Simulation summary

1. Nb₂Ta₂CN in #156, biaxially strained by +1% in the (11-20) plane: r2SCAN meta-GGA electronic density of states near the Fermi level (within about 0.2 eV) 0.385 states/eV per atom, strain energy per atom 4.214 meV atom⁻¹, average in-plane stress (tensile positive) 4.869 GPa
2. Sr2ZnO2Br2 in C2/m: DFT (PBEsol) effective mass of electrons 0.35 m_0
3. HgPdTl₂Cl₆ in #12: DFT (PBEsol) shear modulus (VRH average) 5.70 GPa, Young's modulus (Voigt–Reuss–Hill average) 15.11 GPa, ν (Hill average) 0.325, polycrystalline longitudinal sound velocity 1.993 km/s, polycrystalline shear wave velocity 1.014 km/s
4. Ti3SO5 in P31m: HSE06+D3(BJ) calculated VBM–CBM gap 3.4 eV
5. AlNiCoTi in #47: DFT-LDA electronic density of states near the Fermi level (within about 0.2 eV) 0.781 states/eV per atom, average electron speed at the Fermi level 3.383 10⁵ m/s
6. AlInN2 in P-4m2, +1% uniaxial strain along [100]: r2SCAN meta-GGA cell parameter along the c axis 4.688 Å, theoretical density 5.490 g/cc, ⟨d_NN⟩ 1.978 Å, minimum first-shell coordination distance d_min of N 1.920 Å, longest N bond length in the first coordination shell 2.146 Å, average lateral strain -0.280 %
7. Be2Si2As3P in C2: r2SCAN meta-GGA ε(0) 10
8. Ge₅C₃ in #8: GFN1-xTB (tight binding) (remark: without LO-TO splitting) highest phonon wavenumber at q = 0 (without LO–TO splitting) 984 cm-1
9. WV₄Zr in #216: rev-vdW-DF2 volume per atom 15 A^3/atom
10. C40 tantalum disilicide: HISS+SOC electronic density of states near the Fermi level (within about 0.2 eV) 0.264 states/eV per atom
11. Mg7HgO8 in Cmmm: DFT (PBEsol) calculated direct gap E_g,dir 1.979 eV
12. H4NF in P-43m, +1.5% shear strain between [110] and [001]: SCAN0 calculated direct gap E_g,dir 10.17 eV, strain energy per atom 0.109 meV atom⁻¹, shear component of the stress tensor 0.399 GPa
13. Co₂CdP₂ in #139, under biaxial strain of +1.5% in the (100) plane, other dimensions fixed: HSE06 hybrid DFT lowest ω_opt(Γ) (< 0 if imaginary) 113.3 cm-1
14. Ba4PBiO in I4mm, +2.25% shear strain between [100] and [001]: r2SCAN meta-GGA strain energy per atom 0.911 meV atom⁻¹, shear component of the stress tensor 0.368 GPa
15. Ca3N2 in P-3m1, +1.2% biaxial strain in the (10-10) plane: DFT (PBEsol) volume per atom 17 A^3/atom
16. ordered Cd₀.₂Hg₀.₈Se₀.₆Te₀.₄ in #44: r2SCAN meta-GGA ΔH_f -0.3 eV/atom
17. ordered Mg₀.₂₅Cd₀.₇₅S₀.₇₅Se₀.₂₅ in #8: TASK effective mass of electrons 0.23 m_0
18. gallium orthovanadate in #63: DFT-LDA (remark: doubtful) effective mass of electrons 2.52 m_0
19. Pd2AuCu3 in P4/mmm: r2SCAN meta-GGA (remark: without LO-TO splitting) highest phonon wavenumber at q = 0 (without LO–TO splitting) 212 cm-1
20. zinc monoxide in #156: DFT (PBEsol) lowest ω_opt(Γ) (< 0 if imaginary) 37.22 cm-1
21. AuTa in #123: EAM (force field) (remark: doubtful: it relaxed to a cell whose proportions differ from the given one's by over 8%) volume per atom 18 A^3/atom
22. PtHf₂Se₆ in #164: r²SCAN+D3(BJ) theoretical density 7.885 g/cc, ⟨d_NN⟩ 2.614 Å, lattice parameter along the a axis 3.733 Å, cell parameter along the c axis 17.91 Å, ⟨d⟩ from the Se site to its 3 NNs 2.614 Å
23. ordered AlP₀.₅Sb₀.₅ in #160, under 1 GPa: WC calculated VBM–CBM gap 0.4 eV
24. MoYRa₂O₆ in #225, biaxially strained by +0.75% in the (001) plane: DFT (PBEsol) lowest ω_opt(Γ) (< 0 if imaginary) 82.39 cm-1
25. H₄SnNBr₃ in #146: HSE06 hybrid DFT calculated direct gap E_g,dir 3.033 eV
26. nickelous oxide in #166, -2% axial strain in the [1-100] direction: DFT (PBEsol) average lateral strain 0.762 %
27. ordered In₀.₇₅Ga₀.₂₅Se₀.₂₅S₀.₇₅ in #6, under biaxial strain of -3% in the (001) plane, other dimensions fixed: DFT (PBEsol) (remark: doubtful: it relaxed to a cell whose proportions differ from the given one's by over 8%) lowest ω_opt(Γ) (< 0 if imaginary) 41.66 cm-1
28. GeSi3 in P-4m2, at 3 GPa: PET-MAD-S 1.6 (machine-learned potential) orientation-averaged phonon thermal conductivity at 300 K 92.26 W/m-K, in-plane (⊥ c) lattice thermal conductivity at 300 K 98.10 W/m-K, c-axis κ_lat at 300 K 80.57 W/m-K, isotropic average of the lattice thermal conductivity tensor at 300 K in the absence of isotopic disorder 103.1 W/m-K; vs experiment: Si0.75Ge0.25 (alloy, amorphous): thermal conductivity 0.76 W/(m K) (298 K, cross-plane, sputtered film), thermal conductivity 0.76 W/(m K) (298 K, sputtered film, out-of-plane), thermal conductivity 0.76 W/(m K) (film, differential 3-omega)
29. titanium(IV) carbide in #187: HSE06 hybrid DFT volume per atom 11 A^3/atom; vs experiment: TiC (Fm-3m): volume 10.13 Å³/atom (diffraction)
30. SnPb₄S₃Se₂ in #44, under biaxial strain of -3% in the (100) plane, other dimensions fixed: DFT-LDA calculated VBM–CBM gap 0.0 eV
31. NbTiO₄ in #119: TM volume per atom 12 A^3/atom
32. calcium pyrovanadate in #2, under uniaxial strain of +3% in the [010] direction, other dimensions fixed: DFT (PBEsol) ε(0) 16